Calculated properties

DFT (PBEsol) predicts that a two-dimensional crystal of hafnium zirconium titanium sulfide HfZr$_2$TiS$_8$ has a formation enthalpy of -1.50 eV per atom.

HSE06@PBE predicts that a (110) film of NaI (about 11 Å thick, with Ag for the outermost Na) has a computed minimum vertical band gap of 2.818 eV.

PBE+D3(BJ) predicts that a Sb substitutional on Se (SbSe) (site 4 of 7) in Mo$_4$SSe$_7$ [P3m1, No. 156] (1-in-21 replacement) has a lattice parameter along the a axis of 3.264 Å, a c lattice constant of 25.37 Å, an average of the 3 shortest interatomic distances from the doping site of 2.754 Å and a ΔV/V (per-atom volumes) of 0.466 %.

PET-OMAD-S (machine-learned potential) predicts that the (11-20) facet of indium gallium sulfide InGaS$_3$ [R3c, No. 161] (d$_{slab}$ = 12.7 Å) has a surface energy per unit area of 0.20 J/m2.

DFT (PBE) gives a Sn substitutional on Cd (SnCd) (site 2 of 2) in magnesium cadmium zinc oxide MgCd$_2$Zn$_3$O$_6$ [Cm, No. 8] (1-in-6 replacement) an energy of substitution of -0.22 eV.

DFT (PBEsol) predicts that the (110) surface of Pt2Mo-type VNi2 [Immm] (10.2 Å film) has a ⟨d$_{NN}$⟩ of 2.428 Å, a film thickness measured between the outermost atomic centers of 8.081 Å and a shortest interatomic contact of 2.410 Å.

DFT (PBE) gives a neutral In-on-Al antisite defect (InAl) (next to 4 Sb) in Al$_2$In$_3$AsSb$_4$ [Cm, No. 8] (pure-element reservoirs, 30-atom supercell) (remark: doubtful) an energy of formation of 0.14 eV.

r2SCAN meta-GGA gives a neutral Hf-on-Al antisite defect (HfAl) (site 2 of 4) in aluminum hafnium zirconium carbide Al$_4$HfZrC$_5$ [R3m, No. 160] (pure-element reservoirs, 33-atom supercell) an energy of formation of -0.53 eV.

r2SCAN meta-GGA predicts that the (010) surface of demicheleite-(I) (BiSI) [Pnma] (6.3 Å film) has a surface energy per unit area of 0.39 J/m2.

MS2 predicts that a two-dimensional crystal of 1T-tin diselenide (4-layer-thick film) has an E$_{vac}$ − E$_{CBM}$ of 5.22 eV. As measured, SnSe2 (P-3m1) has an electron affinity of 5.18 eV (n-type).

DFT-LDA gives intermetallic W$_3$Mo [Cmmm, No. 65] a lattice parameter along the a axis of 3.136 Å, a lattice parameter b of 4.446 Å, a c lattice constant of 8.849 Å, a volumetric mass density of 17.43 g/cm^3, a ⟨d$_{NN}$⟩ of 2.709 Å and a shortest interatomic contact of 2.706 Å.

r2SCAN meta-GGA gives the (0001) surface of α-B [R-3m] (4.2 Å film) a ⟨d$_{NN}$⟩ of 1.704 Å, a film thickness measured between the outermost atomic centers of 2.618 Å and a shortest interatomic contact of 1.656 Å.

DFT (PBEsol) gives the (100) surface of V2Al5 [P4/mbm] (4.5 Å film) a ⟨d$_{NN}$⟩ of 2.588 Å, a film thickness measured between the outermost atomic centers of 4.037 Å and a shortest interatomic contact of 2.561 Å.

DFT-LDA predicts that As substituting for Ge (site 4 of 4) in Ge2Si5 [Imm2] (1 in 8) (remark: doubtful: it includes the strain energy of another functional's geometry) has an energy of substitution of 0.39 eV.

DFT (PBE) gives alpha-chromium (remark: doubtful) an electronic DOS in a window of about ±0.4 eV centered on the Fermi energy of 0.765 states/eV per atom, a polarization-averaged intraband plasma energy of 7.016 eV and a product of resistivity and electron mean free path, averaged over directions of 6.001 10⁻¹⁶ Ω m².

DFT (PBEsol) predicts that 4H hexagonal silver has a lattice parameter along the a axis of 2.853 Å and a c lattice constant of 9.442 Å. In experiments on Ag (P63/mmc), a = 2.886, c = 10 Å (diffraction).